Simulation summary

ZnGeP2 in P-4m2 ((001) biaxial strain, ε = +1%) was studied in HSE06, where its calculated direct band gap equals 1.100 eV. When unstrained ZnGeP2 (chalcopyrite, I-42d) is measured, the smallest direct gap is 2.37 eV (298 K).
CaCd2ZnS4 in R3m was studied in r²SCAN+rVV10, where its calculated direct band gap equals 1.798 eV.
ZnCd2Se3 in P3m1 (-2% uniaxial strain along [0001]) was studied in HSE06, where its calculated direct band gap equals 1.648 eV, its strain energy per atom equals 2.471 meV per atom and its longitudinal stress in uniaxial tension (+) or compression (−) equals -1.445 GPa. As measured, unstrained ZnCd2Se3 (alloy, P63mc) has a band gap of 1.99 eV (295 K, photoluminescence).
Within r²SCANh, PtSe2Cl6 in P-1 is found to have a calculated direct band gap of 2.487 eV.
BS in Fmm2 was studied in r²SCANh, where its calculated direct band gap equals 4.141 eV.
Within LDA, HfTi2S2Se4 in P3m1 (constrained to the HfSn2S2Se4 lattice) (remark: doubtful: the gap is so narrow that the bands may be crossed or inverted) is found to have a calculated direct band gap of 0.059 eV.
Within ωB97X, AgBS2 in C2/c (-3% biaxial strain in the (001) plane) is found to have a calculated direct band gap of 7.604 eV.
Within HSE06, Ga3Al3P4As2 in Pmm2 is found to have a calculated direct band gap of 2.081 eV.